MgCd2SSe2(11-20) surface (space group P3m1), film 7.8 angstroms in thickness
functional: PBEsol
E_vac − E_CBM: 4.18 eV

GeGaF5 (space group C2/c)
functional: PBEsol
CBM effective mass: 0.88 m₀

YInV2O8 (space group I-4m2)
functional: HSE06
computed widest gap in the density of states around E_F: 4.174 eV
computed E_gap (HOMO-LUMO): 4.174 eV

In8N3P2As3 (space group Pm), neutral missing P atom (site 2 of 2), cell size N_atoms = 32
functional: PBEsol
remark: doubtful: the moment doesn't fit the electron count, so bands are partly filled on this k-mesh
total magnetization of the cell: 0.569 Bohr magnetons
largest atomic spin magnetic moment: 0.031 Bohr magnetons

MgCdSSe(010) surface (space group Cm), film 8.3 angstroms in thickness
functional: r²SCAN
E_vac − E_CBM: 3.64 eV

RuCo3CuAl3 (space group P4mm)
functional: r²SCAN
a: 3.003 Å
c-axis length: 10.93 Å

Mg3Ni2Ga (space group Fd-3m)
functional: HSE06
near-Fermi-level density of states (DOS, window half-width ≈ 0.4 eV): 0.333 states/eV per atom

IrRh5Sn8 (space group P-1)
functional: HSE06
computed bandgap: 0.00 eV

Sc2LiAl2 (space group P4/mbm)
functional: GAM
remark: doubtful: it relaxed to a cell whose proportions differ from the given one's by over 8%
atomic volume: 18.8 Å³/atom

C15 TaV2 (space group Fd-3m), vanadium-site In, site fraction 1/16
functional: r²SCAN
near-Fermi-level density of states (DOS, window half-width ≈ 0.4 eV): 0.913 states/eV per atom

Ga4BAs3Sb2 (space group R3m), (11-20) surface, 4.0 Å film
functional: r²SCAN
E_vac − E_CBM: 3.76 eV

GaAlNP (space group Pmc21), O substituting for N, 1 in 8
functional: r²SCAN
substitution energy E_sub: -1.79 eV

Heusler Co2MnGa(110) surface (space group Fm-3m), film 4.0 angstroms in thickness
functional: rSCAN
remark: doubtful: it includes the strain energy of another functional's geometry
γ_surf: 2.12 J/m2

epsilon-Fe2N-type tungsten hemicarbide, C-site Br (site 1 of 2), site fraction 1/9
functional: LDA
near-Fermi-level density of states (DOS, window half-width ≈ 0.4 eV): 0.547 states/eV per atom

cadmium monosulfide (space group Pmmn)
functional: HSEsol+SOC
computed bandgap: 2.04 eV
observed: CdS (P63mc): band gap 2.42 eV

LaAgZn2 (space group Fm-3m)
functional: PBEsol
atomic volume: 19.9 Å³/atom

Cu2GeS2Se (space group Imm2), (010) surface, 5.6 Å film
functional: r2SCAN+D3(BJ)
remark: doubtful: it includes the strain energy of another functional's geometry
γ_surf: 0.60 J/m2

GdInO3 (space group P63cm), Pb substituting for In, 1 in 6
functional: r²SCAN
remark: doubtful: the cell isn't fully relaxed
total magnetization of the cell: 42.97 Bohr magnetons
largest atomic spin magnetic moment: 6.930 Bohr magnetons

Fr4NaAg3S4 (space group C2/m)
functional: PET-MAD-S 1.6+D3(BJ) (machine-learned potential)
modulus of rigidity (Hill average): 5.36 GPa
Hill-averaged Young's modulus: 14.33 GPa
Γ-point frequency of the computational cell's topmost phonon branch: 311.8 cm^-1
FrAgS–FrNaS mixing energy (Cmcm endmembers as reference): -0.240 meV/atom
Poisson's ratio (Voigt–Reuss–Hill average): 0.336
longitudinal sound speed in the polycrystalline material: 1.998 km/s

Ta8Ag (space group I4/mmm), Ag-site In, site fraction 1/5
functional: r²SCAN
near-Fermi-level density of states (DOS, window half-width ≈ 0.4 eV): 0.865 states/eV per atom

titanium(IV) telluride (space group R-3m)
functional: r2SCAN+D3(BJ)
atomic volume: 28.0 Å³/atom
observed: TiTe2 (P-3m1): volume 26.76 Å³/atom (diffraction)

Cu2GeSeTe2(100) surface (space group Imm2), film 6.4 angstroms in thickness
functional: r²SCAN
workfunction: 4.84 eV

Ti2Au2C(10-11) surface (space group R-3m), film 5.2 angstroms in thickness
functional: r2SCAN+SOC
remark: doubtful: it includes the strain energy of another functional's geometry
γ_surf: 1.64 J/m2

Mg2TiAu3(101) surface (space group P4/mmm), film 12.0 angstroms in thickness
functional: HSE06
workfunction: 3.91 eV

Ca4Cd2AsPSb2 (space group Cm)
functional: TPSS
formation energy from the elements: -0.90 eV/atom

Sc3HfC2Sb2 (space group P3m1), Zr substituting for Sc (site 2 of 3), 1 in 12
functional: MS-B86bl
near-Fermi-level density of states (DOS, window half-width ≈ 0.4 eV): 0.436 states/eV per atom

In7GaAs5Sb3 (space group R3m)
functional: HSE12
computed E_gap (HOMO-LUMO): 0.059 eV

Ti2IrPtCu2Al2 (space group P-4m2)
functional: r²SCAN
a: 4.309 Å
c-axis length: 6.073 Å

Rb3TiCl6 (space group R-3)
functional: HISS
computed bandgap: 4.20 eV

K2TaRuO6 (space group Fm-3m), Ta-site Nb, site fraction 1/4
functional: LDA
remark: not the ground state; doubtful
near-Fermi-level density of states (DOS, window half-width ≈ 0.4 eV): 0.431 states/eV per atom
spin polarisation near the Fermi level: 11.66 %
total magnetization of the cell: 5.198 Bohr magnetons
largest atomic spin magnetic moment: 0.763 Bohr magnetons

Ti2MoAu (space group P4/mmm), (110) surface, 11.3 Å film
functional: HSEsol
workfunction: 4.34 eV

Ca2MoO5 (space group I4mm)
functional: HSE06
median optical transition energy: 9.052 eV